1. Sr5Si3 (I4/mcm), (101) surface, ending in Sr over Sr and Si and, on the other side, ending in Sr over Si, Sr, Si, Sr and Si: r2SCAN meta-GGA γ_avg 0.75 J m⁻², azimuthally averaged mean surface stress (tensile > 0) 0.5 N/m
2. tetragonal SnZn2GeAs4 (I-4, #82), (110)-oriented surface, As termination above ZnGe, from the bulk band edges: r2SCAN meta-GGA valence band maximum below the vacuum level 5.13 eV
3. cubic copper vanadium selenide (P-43m, #215), (110)-oriented surface, a half layer of Cu2Se2 termination above CuVSe2: r2SCAN meta-GGA surface energy 0.66 J m⁻²
4. orthorhombic La3SiN4F (Pnma, #62), (010)-oriented surface, La termination above N: r2SCAN meta-GGA surface relaxation Δz of the outer La atoms (relative to the slab center, outward positive) 0.01 angstrom
5. monoclinic Al2Ag2TeS3 (C2, #5), V_Te: HSE06 hybrid DFT transition level ε(+2/0) measured from the VBM 1.10 eV, transition level ε(+2/0) measured down from the CBM 1.50 eV, transition level ε(0/-1) measured from the VBM 1.92 eV, transition level ε(0/-1) measured down from the CBM 0.68 eV, transition level ε(-1/-2) measured from the VBM 2.31 eV, transition level ε(-1/-2) measured down from the CBM 0.29 eV
6. InTeS (P21/c), (010) surface, ending in half a plane of S over InTe, from the bulk band edges: r²SCAN+rVV10 valence band maximum below the vacuum level 5.00 eV
7. tetragonal Co2TmB2C (I4/mmm, #139), (101)-oriented surface, a half layer of Tm termination above Co: r2SCAN meta-GGA surface energy 2.45 J m⁻²
8. monoclinic MgTi2O10P2 (P21/c, #14), O_i: r²SCAN with HSE06 band edges number of singly occupied orbitals in the +2 charge state 2, number of singly occupied orbitals in the +1 charge state 1, number of singly occupied orbitals in the 0 charge state 0.00, number of singly occupied orbitals in the -2 charge state 0.00
9. rhombohedral W2Ba3O9 (R-3c, #167), (11-20)-oriented surface, Ba3O2 termination above O, from the bulk band edges: r2SCAN meta-GGA EA 0.58 eV
10. cubic Zn16Cu7Zr6 (Fm-3m, #225), V_Zr^{×}, Zr-rich regime: r2SCAN meta-GGA ΔE_f without atomic relaxation 2.84 eV, total moment difference (final − initial) 0.0 μB
11. rocksalt sodium hydride, (110)-oriented surface, a half layer of NaH termination above NaH, from the bulk band edges: HSE06 hybrid DFT valence band maximum below the vacuum level 5.02 eV
12. tetragonal C3A (I4/mmm, #139), F_O, on the 8g position, fractional coordinates 0, 0.5, 0.08: r²SCAN with HSE06 band edges PL band width W(300 K) for hole capture by the 0 state 0.78 eV
13. cubic GaCe3 (Pm-3m, #221), (110)-oriented surface, a half layer of Ce termination above CeGa: r2SCAN meta-GGA surface relaxation Δz of the outer Ce atoms (relative to the slab center, outward positive) -0.60 angstrom
14. ErMoO4F (P21/c), Co on Mo's site: r²SCAN with HSE06 band edges (remark: 4f levels left out) transition level ε(+1/0) measured from the VBM 1.38 eV, transition level ε(+1/0) measured down from the CBM 3.86 eV, transition level ε(0/-1) measured from the VBM 2.23 eV, transition level ε(0/-1) measured down from the CBM 3.00 eV, transition level ε(-1/-2) measured from the VBM 2.93 eV, transition level ε(-1/-2) measured down from the CBM 2.30 eV
15. paraelectric barium aluminum oxide: r2SCAN meta-GGA cell volume per atom 14.9 Å3/atom [measured: volume = 14.88 Å³/atom (diffraction)]
16. monoclinic Ga2Ag2TeSe3 (C2, #5), small electron polaron: r²SCAN+rVV10 (remark: no self-trapped carrier was found) stabilisation energy of the self-trapped state 0.00 eV